How well do first-principles methods describe CdC4N2H10Cl4F6 (C2/c)?

Volume: lab: 12.88 Å³/atom (293 K, diffraction) | calculated: r2SCAN+rVV10 11.92 Å³/atom